With PBEsol, we obtain for Mg$_{2}$SnSiO$_{6}$ (space group Cc, monoclinic) (lattice fixed to that of Mg$_{2}$GeSiO$_{6}$) (remark: doubtful) an orientationally averaged effective hole mass (harmonic average) of 2.463 m₀. With r2SCAN+rVV10, we obtain for In$_{3}$GaSe$_{3}$S (space group P3m1, trigonal) an effective mass of electrons of 0.13 m₀. With PBE, we obtain for CeTi$_{2}$Ga$_{2}$Sb (space group P4mm, tetragonal) an average volume per atom of 21.6 Å3/atom. Calculations on GeSi3O8 (space group P321) (-1% biaxial strain in the (0001) plane) with PBEsol (remark: doubtful) yield a maximum distance from O to its first-shell neighbors of 1.755 Å. With rVV10, we obtain for ScGe$_{2}$SbTe$_{5}$ (space group P3m1, trigonal) a calculated minimum direct energy gap of 0.462 eV. With GW (G0W0 from PBE), we obtain for Al$_{2}$PAs (space group Pmn2$_{1}$, orthorhombic) a calculated energy band gap of 2.02 eV. With MACE-MPA-0 (machine-learned potential), we obtain for K2NaCl3 (space group P-3m1) (-1.5% biaxial strain in the (0001) plane) a strain energy per atom of 1.227 meV atom⁻¹ and an average of the two in-plane principal stresses (tension taken as positive) of -0.451 GPa. Calculations on HfZr$_{2}$Ti$_{2}$N$_{5}$ (space group R3m, rhombohedral) (+1.6% isotropic strain within the (0001) plane) with PET-OMAD-S (machine-learned potential) yield a strain energy per atom of 6.625 meV atom⁻¹ and an average of the two in-plane principal stresses (tension taken as positive) of 6.116 GPa. With SevenNet-0 (machine-learned potential), we obtain for titanium(IV) oxide-B (-3% isotropic strain within the (001) plane) an average volume per atom of 11.9 Å3/atom. Measurements on unstrained TiO2 (P42/mnm) find a volume of 10.38 Å³/atom (diffraction). Calculations on zinc monoxide (space group F$\bar{4}$3m, cubic) with HSE06 yield a calculated minimum direct energy gap of 2.450 eV. Experiment gives ZnO (F-43m) a band gap of 3.27 eV (zinc blende). Calculations on PtNiSi$_{2}$ (space group Pmn2$_{1}$, orthorhombic) (under uniaxial strain of -3% in the [010] direction) with PBEsol yield a DOS near E$_{F}$ (about ±0.2 eV) of 0.295 states/eV per atom, a strain energy per atom of 8.462 meV atom⁻¹ and an applied uniaxial stress (σ > 0 for tension) of -6.405 GPa. Calculations on Ga4NPAs2 (space group I-4) (+1% biaxial strain in the (001) plane) with BLYP yield a calculated energy band gap of 0.00 eV.